Compound & Symmetry & Case & experimental value & Method & Result \\
\hline
monoclinic SnAl$_{2}$Mg$_{3}$O$_{8}$ & Cm, No. 8 & - & - & r²SCAN & mean first-shell distance at the Mg site 2.034 angstrom \\
tetragonal ordered ZnS$_{0.8}$Te$_{0.2}$ & I-4m2, No. 119 & - & - & PET-OMat-S (machine-learned potential) & second-order elastic constant C$_{44}$ 37.96 GPa; Poisson's ratio (Voigt–Reuss–Hill average) 0.296; polycrystalline longitudinal sound velocity 4.772 km s⁻¹; polycrystalline transverse sound velocity 2.567 km s⁻¹; Debye temperature Θ$_{D}$ from the average sound velocity 304.9 K \\
3C-silver & - & under 3 GPa & Ag (Fm-3m) at ambient pressure: volume 17.05 Å³/atom (293 K, diffraction) & PBE & mean atomic volume 17.3 Å³/atom \\
orthorhombic VTiO$_{4}$ & Pmc2$_{1}$, No. 26 & - & - & HSEsol & magnetic moment per atom 0.17 μB/atom \\